formula & symmetry & system & method & remark & result & expt. \\
\hline
thortveitite (scandium disilicate) & - & - & AM05 & - & theoretical smallest direct gap 4.485 eV & - \\
rhombohedral NbLi$_3$S$_3$Te & R3m, rhombohedral & +2% biaxial strain in the (0001) plane, other dimensions held & HSE06 hybrid DFT & - & theoretical smallest direct gap 3.375 eV & - \\
B3 aluminum antimonide & - & -1% uniaxial strain along [110] & WC & - & theoretical smallest direct gap 1.337 eV & unstrained AlSb (F-43m): smallest direct gap = 2.27 eV (300 K) \\
Sn2HfSiO6 & R3 & - & GW (G₀W₀@HSE06) & - & theoretical smallest direct gap 5.043 eV & - \\
double perovskite NbScBa$_2$O$_6$ & - & - & TPSSh & - & theoretical smallest direct gap 3.761 eV & - \\
monoclinic Rb$_2$Te$_5$ & C2/m, monoclinic & - & DFT (PBEsol) & doubtful: the gap is so narrow that the bands may be crossed or inverted & theoretical smallest direct gap 0.357 eV & - \\
TaS2H & R3m & - & HSE06+D3 & - & theoretical smallest direct gap 3.035 eV & - \\
tetragonal Ga$_2$InPSb$_2$ & I-4m2, tetragonal & - & HSE06 hybrid DFT & - & theoretical smallest direct gap 0.553 eV & - \\
Be2PN3 & Cmc21 & at 2.5 GPa & HISS & - & theoretical smallest direct gap 7.224 eV & - \\
rhombohedral BiInNa$_2$I$_6$ & R3, rhombohedral & - & DD-PBE0 & - & theoretical smallest direct gap 2.671 eV & - \\
trigonal Be$_2$CaAs$_2$ & P-3m1, trigonal & - & evGW0@r2SCAN & - & theoretical smallest direct gap 2.650 eV & - \\
FeAs2 & Pnnm & - & DFT (PBEsol) & - & theoretical smallest direct gap 0.455 eV & - \\
trigonal ZnCdMgSe$_3$ & P3m1, trigonal & - & WC & - & theoretical smallest direct gap 0.891 eV & - \\
RbBe2F5 & C2 & +3% shear strain between [010] and [100] & HSE06 hybrid DFT & - & theoretical smallest direct gap 9.618 eV & - \\
wolframite-type indium tantalate & - & +0.5% biaxial strain in the (001) plane & HSE06 hybrid DFT & - & theoretical smallest direct gap 5.530 eV; energy relative to the unstrained cell 0.565 meV/atom; mean in-plane stress, positive in tension 1.488 GPa & - \\
tetragonal Ga$_3$B$_2$As$_5$ & I-4m2, tetragonal & - & HSE06 hybrid DFT & - & theoretical smallest direct gap 0.969 eV & - \\
SnSi2Ge3 & I-4m2 & -1% uniaxial strain along [001] & LC-ωPBE & - & theoretical smallest direct gap 5.064 eV & - \\
rhombohedral AuRb$_2$Cl & R-3m, rhombohedral & - & r2SCAN meta-GGA & - & theoretical smallest direct gap 3.360 eV & - \\
In2GaAlP4 & Pmm2 & on the lattice of In2GaAlAs4 & TASK & - & theoretical smallest direct gap 1.723 eV & - \\
trigonal BeCaSbH & P3m1, trigonal & - & HSE06 hybrid DFT & - & theoretical smallest direct gap 2.516 eV & - \\
zinc-blende boron phosphide & - & +4.5% shear strain between [001] and [110] & GFN1-xTB (tight binding) & - & theoretical smallest direct gap 2.496 eV & BP (F-43m): smallest direct gap = 4.25 eV (film, photo- and electroreflectance) \\
monoclinic HgZn$_2$AsI$_3$ & Pm, monoclinic & - & HSE06 hybrid DFT & - & theoretical smallest direct gap 1.595 eV & - \\
orthorhombic Al$_2$GaYN$_4$ & Pmm2, orthorhombic & +1.2% uniaxial strain along [010] & DFT (PBEsol) & - & theoretical smallest direct gap 2.482 eV & - \\
rhombohedral AuLaO$_2$ & R-3m, rhombohedral & - & DFT-LDA & - & theoretical smallest direct gap 2.514 eV & - \\
rhombohedral barium cyanamide & R-3m, rhombohedral & -1% biaxial strain in the (0001) plane & LC-ωPBE & - & theoretical smallest direct gap 10.29 eV & - \\
rhombohedral PbAg$_2$SrCl$_6$ & R-3, rhombohedral & -0.75% uniaxial strain along [1-100] & SG4 & - & theoretical smallest direct gap 3.330 eV & - \\
sphalerite-type cadmium selenide & - & +1% biaxial strain in the (110) plane & r2SCAN meta-GGA & - & theoretical smallest direct gap 0.943 eV & unstrained CdSe (sphalerite, F-43m): band gap = 1.7 eV (300 K, direct) \\
InGa3N4 & P3m1 & - & HSE12 & - & theoretical smallest direct gap 2.252 eV & InGa3N4 (alloy, P63mc): band gap = 2.55 eV (film, 105 nm, 295 K, optical transmission) \\
zinc-blende magnesium telluride & - & -2.4% uniaxial strain along [001] & DSH & - & theoretical smallest direct gap 3.668 eV & unstrained MgTe (F-43m): band gap = 3.6 eV \\
tetragonal InB$_4$P$_4$Sb & I-4, tetragonal & - & DFT (PBEsol) & - & theoretical smallest direct gap 1.392 eV & - \\
rhombohedral SnB$_2$TiO$_6$ & R-3, rhombohedral & -1.6% biaxial strain in the (11-20) plane & HSE06 hybrid DFT & - & theoretical smallest direct gap 3.055 eV & - \\
orthorhombic zirconium dioxide & Pca2$_1$, orthorhombic & +1% biaxial strain in the (010) plane & TASK & - & theoretical smallest direct gap 5.124 eV & unstrained ZrO2 (monoclinic, P21/c): smallest direct gap = 5.3 eV (electron energy loss spectroscopy) \\